Computed values

Cu2O in Pn-3m, +2% uniaxial strain along [110] by PBE0 => calculated Eg 2.77 eV [experiment: unstrained Cu2O (cubic, Pn-3m): band gap = 2.17 eV (298 K)]
TiWN in #156, -1.5% uniaxial strain along [0001] by PET-OMAD-S (machine-learned potential) => energy relative to the unstrained structure 2.625 meV atom⁻¹, axial stress under uniaxial loading (tensile positive) -4.580 GPa
PbH2GeO4 in #122 by mBJ (remark: doubtful) => directionally averaged hole effective mass (harmonic mean) 2.207 m0
Sc6Lu2CN in Fm-3m by r2SCAN => enthalpy of formation -0.40 eV/atom
ZrMoN2 in #164 by LDA => enthalpy of formation -1.47 eV/atom
L12 NbRh3 by r2SCAN => minimum optical phonon frequency ω_min at the Γ point (imaginary modes negative) 147.6 1/cm
MgTe in P63/mmc, at 6 GPa by LDA => lattice parameter a 4.650 Å, lattice constant c 5.809 Å, theoretical density 4.637 g cm⁻³, mean nearest-neighbour (NN) spacing 2.685 Å, minimum distance from Mg to its nearest neighbors 2.685 Å, maximum first-shell Mg–neighbour separation r_max 2.904 Å [experiment: MgTe (wurtzite, P63mc) at ambient pressure: density = 3.86 g/cm³ (calculated density)]
Cd2ZnCl6, nanosheet, +2.4% biaxial strain in its plane by LDA => E_vac − E_VBM 8.03 eV
TiSn3O6 in #123, on the lattice of TiPb3O6 by LDA => directionally averaged hole effective mass (harmonic mean) 0.373 m0
ordered Mg0.75Zn0.25O in #123 by PBE (remark: doubtful: it includes the strain energy of another functional's geometry) => enthalpy of formation -2.33 eV/atom
Au2CuSn3 in P63/mcm, +1% biaxial strain in the (0001) plane by r2SCAN => near-Fermi-level density of states (DOS, window half-width ≈ 0.4 eV) 0.336 states/eV per atom
Ag5Pb2O6 in P-31m by PBEsol => near-Fermi-level density of states (DOS, window half-width ≈ 0.4 eV) 0.116 states/eV per atom
ordered Sn0.2Si0.8 in #8, +2.4% biaxial strain in the (001) plane by PBEsol => maximum first-shell Sn–neighbour separation r_max 2.598 Å, lattice strain Δd/d0 of the (001) planes -1.046 %
cubic perovskite CaSnO3 in #221 by PBEsol (remark: doubtful) => directionally averaged hole effective mass (harmonic mean) 0.990 m0
B2 RuAl in Pm-3m, +2% biaxial strain in the (001) plane, other dimensions held by PBEsol => mean nearest-neighbour (NN) spacing 2.612 Å, minimum distance from Al to its nearest neighbors 2.612 Å, maximum first-shell Al–neighbour separation r_max 2.612 Å
Zn2Pb in #227 by r2SCAN (remark: doubtful: it includes the strain energy of another functional's geometry) => enthalpy of formation 0.17 eV/atom
MgCdZn2O4 in #38, +1.6% uniaxial strain along [010] by PET-OMat-S (machine-learned potential) => minimum optical phonon frequency ω_min at the Γ point (imaginary modes negative) 55.27 1/cm
CdBiS2Cl in #62, -3% biaxial strain in the (100) plane, other dimensions held by HSE06@PBE => calculated Eg 3.07 eV
Zr2HfO6 in #164 by PBE => average volume per atom 11.1 Å³ per atom
Ge4SSe2Te in #6, +3% uniaxial strain along [010] by HSE06@PBE => calculated lowest direct band-gap energy E_dir 0.880 eV
delta2-MoN, -0.5% biaxial strain in the (0001) plane by PBEsol => average volume per atom 9.7 Å³ per atom [experiment: unstrained MoN (P63mc): volume = 10.01 Å³/atom (diffraction)]
Li2BiAsF12 in #2 by r2SCAN => average volume per atom 12.5 Å³ per atom
ZrNi4Zn in F-43m by PBE => near-Fermi-level density of states (DOS, window half-width ≈ 0.2 eV) 0.609 states/eV per atom
FeNiB2 in #11, +1.5% uniaxial strain along [100], other dimensions held by MACE-MPA-0 (machine-learned potential) => energy relative to the unstrained structure 2.262 meV atom⁻¹, axial stress under uniaxial loading (tensile positive) 5.901 GPa